DFT results

Calculations on B6 Mg1 Sc2 (P6/mmm, #191) with PET-OMat-S (machine-learned potential) yield a cell volume per atom of 10 A^3/atom.
With r²SCAN, we obtain for Hf1 Ni1 Ti1 (Pnma, #62) a cell volume per atom of 16 A^3/atom.
Calculations on C4 Nb1 Zr4 (I4/m, #87) with PET-OMat-S (machine-learned potential) yield a cell volume per atom of 14 A^3/atom.
Calculations on Cs2 Se4 Sn1 Zn1 (I-42m, #121) with GAM yield a cell volume per atom of 36 A^3/atom.
Experiment gives Co1 Cu2 O2 S2 Sr2 (I4/mmm) a volume of 15.68 Å³/atom (diffraction). With MACE-MPA-0 (machine-learned potential), we obtain for Co1 Cu2 O2 S2 Sr2 (I4/mmm, #139) (remark: doubtful: it relaxed to a cell whose proportions differ from the given one's by over 8%) a cell volume per atom of 16 A^3/atom.
With r2SCAN+rVV10, we obtain for Pt4NiAl5 (Cmmm) a cell volume per atom of 14 A^3/atom.
Calculations on Y2Al (Pnma) with PBEsol yield a cell volume per atom of 26 A^3/atom.
With r²SCAN, we obtain for Pd1 Ta1 V4 (Cmmm, #65) a cell volume per atom of 14 A^3/atom.
Calculations on TiV3 (Cmcm) with r²SCAN yield a cell volume per atom of 14 A^3/atom.
With SevenNet-l3i5 (machine-learned potential), we obtain for Cr3 V8 W1 (C2/m, #12) a cell volume per atom of 13 A^3/atom.
With HSE06, we obtain for ordered Ga0.4Al0.6As (Cm, #8) a cell volume per atom of 23 A^3/atom.
Calculations on Ag8 Y3 (C2/m, #12) with r²SCAN yield a cell volume per atom of 20 A^3/atom.
Calculations on CaAuAgIn (F-43m) with SG4 yield a cell volume per atom of 21 A^3/atom.
With r²SCAN, we obtain for Co3 Cu1 S4 Y8 (Cm, #8) a cell volume per atom of 21 A^3/atom.
Calculations on In3 La1 Mg3 Y2 Zn6 (C2, #5) with MACE-MPA-0 (machine-learned potential) yield a cell volume per atom of 22 A^3/atom.
Calculations on Ge4 Si7 Sn1 (Cm, #8) with PET-OMat-S (machine-learned potential) yield a cell volume per atom of 23 A^3/atom.